Calculated properties

According to PBEsol, MgCd2S2Se (P3m1) (under biaxial strain of -1.6% in the (11-20) plane) (remark: without LO-TO splitting) has a highest phonon wavenumber at q = 0 (without LO–TO splitting) of 351 1/cm. At the GFN1-xTB (tight binding) level, SiC (R-3m) (remark: without LO-TO splitting) shows a highest phonon wavenumber at q = 0 (without LO–TO splitting) of 836 1/cm. When SiC (3-layer polytype, F-43m) is measured, the highest zone-centre phonon is 795 cm⁻¹ (Raman). At the SevenNet-l3i5 (machine-learned potential) level, hexagonal NiTe (biaxially strained by -1.5% in the (0001) plane, cell otherwise fixed) (remark: without LO-TO splitting) shows a highest phonon wavenumber at q = 0 (without LO–TO splitting) of 234 1/cm. At the SevenNet-l3i5 (machine-learned potential) level, rock-salt LaAs (Fm-3m) (under biaxial strain of +1.5% in the (001) plane) (remark: without LO-TO splitting) shows a highest phonon wavenumber at q = 0 (without LO–TO splitting) of 109 1/cm. According to r2SCAN, Sn3SeTe2 (P-3m1) (under biaxial strain of +2.4% in the (0001) plane) (remark: without LO-TO splitting) has a highest phonon wavenumber at q = 0 (without LO–TO splitting) of 135 1/cm. According to PBEsol, ordered Ti3Ga0.5Al0.5C (P4/mmm) (remark: without LO-TO splitting) has a highest phonon wavenumber at q = 0 (without LO–TO splitting) of 716 1/cm. According to PBEsol, sinoite (Si2N2O) (under biaxial strain of +2% in the (001) plane) (remark: without LO-TO splitting) has a highest phonon wavenumber at q = 0 (without LO–TO splitting) of 1020 1/cm. According to PBE, W2MoSi6 (C222) (under biaxial strain of +0.8% in the (100) plane) (remark: without LO-TO splitting) has a highest phonon wavenumber at q = 0 (without LO–TO splitting) of 401 1/cm. According to EAM (force field), Fe4CoPtNi2 (P4/mmm) (remark: without LO-TO splitting) has a highest phonon wavenumber at q = 0 (without LO–TO splitting) of 294 1/cm. At the MACE-MPA-0 (machine-learned potential) level, CsCl-type ScRu (4 GPa) (remark: without LO-TO splitting) shows a highest phonon wavenumber at q = 0 (without LO–TO splitting) of 175 1/cm. At the PBE+D3(BJ) level, Au2WS4 (P-42m) (remark: without LO-TO splitting) shows a highest phonon wavenumber at q = 0 (without LO–TO splitting) of 424 1/cm. At the MACE-MPA-0 (machine-learned potential) level, Ti2ZrSi2 (I4/mmm) (remark: without LO-TO splitting) shows a highest phonon wavenumber at q = 0 (without LO–TO splitting) of 478 1/cm.